Simulation summary

We ran r2SCAN+D3(BJ) on a sheet of Ga2TeSe in R3m (1 layer) (remark: doubtful: it includes the strain energy of another functional's geometry) and found that its enthalpy of formation is -0.46 eV/atom.
When tetragonal Sr2TiSnO6 (100) in I4/m (t_film = 8.5 Å) is calculated with DFT-r2SCAN, the calculated energy gap is 2.99 eV.
When rhombohedral Ba2N (11-20) in R-3m (t_film = 4.0 Å) is calculated with DFT-PBE, the mean NN distance is 2.501 Å, the film thickness t from the outermost nuclear positions is 2.337 Å and the smallest interatomic separation is 2.501 Å.
We ran revPBE on a (001) thin film of FeCoNi (film thickness ~12 Å, plane indexed on the ordered lattice) and found that its calculated energy gap is 0.00 eV.
When the (110) surface of W in Im-3m (11.2 Å film) is calculated with DFT-PBE (remark: doubtful: it includes the strain energy of another functional's geometry), the surface energy per unit area is 3.32 J/m2. Experimentally, W (Im-3m) has a mean surface energy of 2.9 J/m² (crystal-vapour).
We ran DFT-PBE on a neutral niobium antisite on the indium site in cubic NbIn3N4 in Pm-3m (supercell size: 32 atoms) and found that its density of states N(E) averaged over approximately E_F ± 0.4 eV is 0.314 states/eV per atom.
When rhombohedral Ba4Ti3SnO12 in R3m is calculated with rigid-ion Morse (force field) (remark: doubtful), the volume is 13.1 Å³/atom.
We ran DFT-PBEsol on ottemannite Sn2S3 (010) in Pnma (t_film = 3.8 Å) and found that its EA is 3.78 eV. In experiments on Sn2S3 (Pnma), the electron affinity is 3.56 eV (single crystal, 300 K, XPS and IPES).
We ran DFT (LDA) on fcc Ni (111) (t_film = 7.9 Å) and found that its net magnetic moment μ is 0.63 μ_B/atom.
We ran revPBE on monoclinic Sn2Sc2Te5 in Cm and found that its average electron effective mass is 1.41 mₑ.
When W3MoSeS5Te2 in Pm is calculated with r2SCAN+D3(BJ), the enthalpy of formation is -0.71 eV/atom.
When In4Ga2As5Sb in P3m1 is calculated with PBE+D3(BJ) (remark: doubtful: it includes the strain energy of another functional's geometry), the enthalpy of formation is -0.17 eV/atom.
When a neutral vacancy on the titanium sublattice in tetragonal TiNiSi2 in P4/mmm (supercell size: 32 atoms, reference: pure elements) is calculated with DFT-PBE (remark: doubtful: it includes the strain energy of another functional's geometry), the formation energy is 1.29 eV.
We ran DFT-PBE on tetragonal Ba3ZnP2S (110) in P4/mmm (t_film = 16.5 Å) and found that its calculated direct gap E_g,dir is 0.435 eV.
We ran PBE+D3(BJ) on Sb2Se2Te in R3m and found that its volume is 27.9 Å³/atom. Experiment gives it a volume of 28.79 Å³/atom (diffraction).
When hexagonal BN in P-6m2 is calculated with PET-MAD-S 1.6 (machine-learned potential) (remark: doubtful: it includes the strain energy of another functional's geometry), the enthalpy of formation is -1.41 eV/atom. In the lab, BN (phase not stated) shows a formation enthalpy of -254.1 kJ/mol (298 K).